Simulation summary

When hexagonal SrPt3Zn2 in P6/mmm, no. 191 is calculated with SevenNet-0 (machine-learned potential), the volume is 18.7 Å³ per atom.
When HfPtSi in F-43m is calculated with SCAN+rVV10, the volume is 18.1 Å³ per atom. When HfPtSi (Pnma) is measured, the volume is 15.91 Å³/atom (diffraction).
When KNO2 in Amm2 is calculated with PBEsol+D3, the volume is 15.2 Å³ per atom. Experiment gives KNO2 (Cm) a volume of 18.41 Å³/atom (diffraction).
When monoclinic Li3Tl2Br5 in C2/m, no. 12 is calculated with HSEsol, the volume is 26.8 Å³ per atom.
When MgCu2GeSe4 in I-42m (+1.5% uniaxial strain along [001]) is calculated with DFT (PBEsol), the volume is 22.3 Å³ per atom.
When tetragonal NbGeP in P4/nmm, no. 129 is calculated with N12, the volume is 15.2 Å³ per atom.
When Ta2CrIr in P4/mmm is calculated with optB88-vdW, the volume is 15.5 Å³ per atom.
When RuW2AlN4 in P3m1 is calculated with PET-OMat-S (machine-learned potential), the volume is 11.5 Å³ per atom.